Computed values

| Crystal | Space group | Case | measured | Theory | Calculated VBM–CBM gap [eV] |
|---|---|---|---|---|---|
| Rh₂Ta | Pnma, No. 62 | (001) surface, film 12.3 angstroms in thickness | - | r2SCAN+SOC | 0.00 |
| Mg2Y3Au2AgIn | Amm2 | (110) surface, 5.8 Å film | - | HSE | 0.00 |
| Sn₄Pt₃IrMn₄ | P4̄3m, No. 215 | - | - | TM | 0.00 |
| L12 Cu₃Au | Pm3̄m, No. 221 | - | band gap 0 eV (a metal, no gap) | HISS | 0.00 |
| MnP-type platinum monogermanide | Pnma, No. 62 | (110) surface, film 6.2 angstroms in thickness | bulk PtGe (Pnma): band gap 0 eV (a metal, no gap) | HSE | 0.00 |
| Al₃Ga₂PSb₂As₂ | C2, No. 5 | - | - | r²SCAN | 1.20 |
| PbLa | I4₁/amd, No. 141 | (001) surface, film 5.5 angstroms in thickness | - | HSE12 | 0.00 |
| SnCuPd | I4/mmm, No. 139 | (001) surface, film 20.3 angstroms in thickness | - | HSE | 0.00 |
| BiSr₃S₄ | I4/mmm, No. 139 | (100) surface, film 9.0 angstroms in thickness | - | HSE | 0.00 |
| Ti₂HfSe | Cmcm, No. 63 | (010) surface, film 14.6 angstroms in thickness | - | rev-vdW-DF2 | 0.00 |
| Cu₉Ag | C2/m, No. 12 | (010) surface, film 5.4 angstroms in thickness | - | r²SCAN | 0.00 |
| NbSeSI2 | P-1 | sheet, 2 layers | - | LDA | 1.34 |
| AuCuRb₂I₆ | I4/mmm, No. 139 | - | - | HSE | 1.46 |
| CrCuBaAs₂ | I4̄m2, No. 119 | - | - | HSE | 0.00 |
| CrRb₃F₆ | Fm3̄m, No. 225 | - | - | DD-RSH-CAM | 11.40 |
| Ni5PbAs | P4/mmm | - | - | HSEsol | 0.00 |
| CaKBrI₂ | P2₁/m, No. 11 | (010) surface, film 6.9 angstroms in thickness | - | HSE03 | 4.23 |
| LaY4Ag | P4/mmm | (110) surface, 10.1 Å film | - | r²SCAN | 0.00 |
| Ga₃As₂Sb | Cmc2₁, No. 36 | - | - | r²SCAN | 0.43 |
| AlGa₂Sb₃ | P6₃mc, No. 186 | (101̄0) surface, film 7.5 angstroms in thickness | - | HSE | 1.20 |
| Al₅TaTi₄ | P4/mmm, No. 123 | - | - | HSE | 0.00 |
| Mn4OsSi | P2/m | - | - | r²SCAN | 0.00 |
| BiPd₂ | Cmc2₁, No. 36 | (110) surface, film 10.1 angstroms in thickness | bulk BiPd2 (phase not stated): band gap 0 eV (a metal, no gap) | HSE | 0.00 |
| Ca2MgRh3 | - | (10-10) film, about 10 Å thick (on the ordered crystal's own axes), with La for the outermost Ca | - | rev-vdW-DF2 | 0.00 |